rock-salt ZrC (space group Fm-3m) (+2.4% biaxial strain in the (110) plane, other dimensions held) was studied in DFT-PBEsol, where its electronic density of states near the Fermi level (within about 0.2 eV) equals 0.157 states/eV per atom, its average v$_F$ equals 5.394 10⁵ m/s, its energy relative to the unstrained structure equals 24.91 meV atom⁻¹ and its average in-plane stress (tensile positive) equals 12.55 GPa.
monoclinic ordered Ge$_{0.625}$Si$_{0.375}$ (space group Cm) was studied in DFT-PBEsol, where its cell parameter a equals 13.10 Å, its b equals 3.953 Å, its unit-cell parameter c equals 6.843 Å, its volumetric mass density equals 4.259 g/cm3, its mean nearest-neighbour distance equals 2.397 Å and its lattice parameter β (conventional cell) equals 100.1 °.
rhombohedral ordered Sn$_{0.5}$Ge$_{2.5}$N$_4$ (space group R$\bar{3}$m) (uniaxial strain ∥ [1$\bar{1}$00]: +2%, transverse dimensions constant) was studied in DFT-PBEsol, where its average electron effective mass equals 0.13 m_e.
Within DFT (r2SCAN), tetragonal CoRuSi$_4$ (space group P4/mmm) is found to have a heat of formation of -0.3 eV/atom.
tetragonal In$_2$Sc$_5$N$_7$ (space group I4/mmm) (uniaxial strain ε = +1.5% along [001]) was studied in DFT (LDA) (remark: doubtful: the gap is so narrow that the bands may be crossed or inverted), where its theoretical lowest direct band-gap energy E$_{dir}$ equals 0.164 eV.
Within DFT-PBE, rhombohedral BiLiO$_3$ (space group R$\bar{3}$c) is found to have a volumetric mass density of 7.068 g/cm3, a mean nearest-neighbour distance of 1.966 Å, a cell parameter a of 5.452 Å, a unit-cell parameter c of 14.45 Å and an average nearest-neighbor distance at the 6-coordinate Bi site of 2.138 Å.
Within PBE+D3(BJ), trigonal NbWSe$_4$ (space group P$\bar{3}$m1) is found to have an electronic density of states near the Fermi level (within about 0.4 eV) of 0.386 states/eV per atom.
Within GW (G₀W₀@PBE), rock-salt CsCl (uniaxial strain ε = -1% along [111]) is found to have a theoretical E$_{gap}$ of 7.6 eV. In experiments on unstrained CsCl (Pm-3m), the band gap is 8.2 eV.
rhombohedral ordered Cd$_{0.5}$Zn$_{0.5}$Se$_{0.5}$Te$_{0.5}$ (space group R3m) was studied in HSE06@PBE, where its theoretical lowest direct band-gap energy E$_{dir}$ equals 1.378 eV.
hexagonal Ti$_6$BSi$_2$ (space group P$\bar{6}$2m) ((0001) in-plane biaxial strain of +1.6%) was studied in DFT (r2SCAN), where its cell volume per atom equals 15 Å³ per atom. As measured, unstrained Ti6BSi2 (P-62m) has a volume of 14.86 Å³/atom (diffraction).
hexagonal NbPF (space group P$\bar{6}$m2) was studied in rev-vdW-DF2, where its electronic density of states near the Fermi level (within about 0.2 eV) equals 0.423 states/eV per atom.
monoclinic Mo$_2$NbSe$_4$ (space group C2/m) (uniaxial strain ε = +1% along [001]) was studied in DFT-PBEsol, where its longest Se bond length in the first coordination shell equals 2.712 Å and its average lateral strain equals -0.318 %.
MgZnO2 (space group R3m) (-0.8% biaxial strain in the (0001) plane) was studied in DFT-PBE, where its (0001) out-of-plane strain equals 0.547 %.
high quartz (SiO$_2$) ((0001) in-plane biaxial strain of -2%) was studied in DFT-PBE, where its cell volume per atom equals 14 Å³ per atom. Experimentally, unstrained SiO2 (P6222) has a volume of 13.23 Å³/atom (diffraction).
Within DFT-PBEsol, rhombohedral TiRuSi$_4$ (space group R$\bar{3}$m) is found to have a volumetric mass density of 4.728 g/cm3, a mean nearest-neighbour distance of 2.465 Å, a cell parameter a of 3.654 Å, a unit-cell parameter c of 23.81 Å and an average nearest-neighbor distance at the 8-coordinate Ti site of 2.629 Å.
Within PBE0@PBE, monoclinic GeO$_2$ (space group C2/c) ((001) in-plane biaxial strain of +0.8%) is found to have a theoretical lowest direct band-gap energy E$_{dir}$ of 5.992 eV. When unstrained GeO2 (rutile, P42/mnm) is measured, the optical gap is 5.35 eV (direct-allowed transition).
Within DFT (r2SCAN), monoclinic Au$_3$RbS$_2$ (space group C2/m) (remark: doubtful) is found to have a hole effective mass (harmonic mean over directions) of 1.483 m_e.
Within DFT-PBEsol, monoclinic ordered Ge$_{0.25}$Si$_{0.75}$ (space group P2/m) (+2.4% biaxial strain in (001), no Poisson relaxation) is found to have a mean nearest-neighbour distance of 2.387 Å, a smallest first-neighbour distance of germanium of 2.426 Å and a longest Ge bond length in the first coordination shell of 2.468 Å.
rhombohedral Sb$_8$Te$_9$ (space group R$\bar{3}$m) (lattice parameters set to Bi$_8$Te$_9$ values) was studied in PBE+D3(BJ), where its mean nearest-neighbour distance equals 3.066 Å and its mean first-shell distance at the Sb site equals 3.104 Å.
Within MS2, cubic ordered Rb$_{0.5}$K$_{0.5}$CdF$_3$ (space group Fm$\bar{3}$m) (remark: doubtful: it includes the strain energy of another functional's geometry) is found to have a heat of formation of -2.3 eV/atom.
Within DFT-PBEsol, cubic CdSe (space group F$\bar{4}$3m) (lattice parameters set to CdS values) is found to have a theoretical lowest direct band-gap energy E$_{dir}$ of 0.726 eV. Experimentally, unstrained CdSe (zincblende, F-43m) has a band gap of 1.7 eV (300 K).
rhombohedral Co$_3$RuSi$_8$ (space group R$\bar{3}$m) (2 GPa) was studied in SevenNet-0 (machine-learned potential), where its cell volume per atom equals 13 Å³ per atom.
orthorhombic Ge (space group Cmcm) was studied in HSE06@PBE (remark: doubtful: the step to a band edge, which was taken from another method's bands, may not hold here), where its theoretical lowest direct band-gap energy E$_{dir}$ equals 0.741 eV.
Within DFT-PBEsol, HfNbTi2Si4 (space group Pmmm) (at 7.5 GPa) is found to have a cell parameter a of 3.569 Å, a b of 4.299 Å, a unit-cell parameter c of 7.549 Å, a volumetric mass density of 6.874 g/cm3, a mean nearest-neighbour distance of 2.586 Å and a smallest first-neighbour distance of hafnium of 2.644 Å.
Within optB86b-vdW, YScIn2N4 (space group Pmm2) (+1.6% uniaxial strain along [100]) is found to have a theoretical E$_{gap}$ of 1.3 eV.
Within hybrid DFT (HSE06), Ba2OS (space group P3m1) is found to have a theoretical E$_{gap}$ of 3.3 eV.
Within DFT-PBE, cubic PtHfSi (space group F$\bar{4}$3m) is found to have a bulk modulus B$_0$ of 162 GPa.
hexagonal Co$_6$Ge$_2$Si (space group P$\bar{6}$) was studied in DFT-PBEsol, where its heat of formation equals -0.2 eV/atom.
Within PET-OMat-S (machine-learned potential), orthorhombic Ge$_2$BiGa$_3$S$_8$ (space group C222) is found to have a heat of formation of -0.3 eV/atom.
InScO3 (space group P63/mmc) was studied in hybrid DFT (HSE06), where its theoretical lowest direct band-gap energy E$_{dir}$ equals 3.701 eV.
trigonal Sn$_2$GeTe$_3$ (space group P$\bar{3}$m1) (uniaxial strain ε = -1.2% along [1$\bar{1}$00]) was studied in DFT (LDA), where its energy relative to the unstrained structure equals 0.466 meV atom⁻¹ and its uniaxial stress (+ tensile, − compressive) equals -0.566 GPa.
rhombohedral La$_2$GeCl$_2$ (space group R$\bar{3}$m) was studied in MACE-MPA-0+D3(BJ) (machine-learned potential), where its lowest zone-center optical phonon frequency (negative if imaginary) equals 67.20 cm-1.